Benchmark for Ba4Sm2Cu2O9 (P-4n2)

Volume. Calculations give 16.09 Å³/atom with r²SCAN and 16.09 Å³/atom with r2SCAN+U. Measurements give 16.50 Å³/atom (diffraction).